Simulation summary

Q: What does PBE give for Zr2HfSiO8 in #82 (P = 10 GPa)?
A: The volume per atom is 10.4 Å3/atom.

Task: estimate the PET-OMat-S+D3(BJ) (machine-learned potential) result for In2SeS in #187 (P-6m2 atomic arrangement with 33% mixed pairs).
Answer: volume per atom 27.8 Å3/atom

Q: What does r²SCAN give for HfTiCN in #160?
A: The volume per atom is 11.0 Å3/atom.

Q: What does PET-OMat-S (machine-learned potential) give for AlNb in #65?
A: The volume per atom is 17.0 Å3/atom.

Task: estimate the r²SCAN result for trigonal Te.
Answer: volume per atom 36.2 Å3/atom
Experiment gives it a volume of 33.77 Å³/atom (diffraction).

Task: estimate the optB88-vdW result for ZnSnO2 in #99 (P = 4 GPa).
Answer: volume per atom 14.8 Å3/atom

Q: What does LDA give for L12 Mg3In in Pm-3m?
A: The volume per atom is 21.4 Å3/atom.

Task: estimate the r²SCAN+D4 result for cubic CaKF3.
Answer: volume per atom 17.3 Å3/atom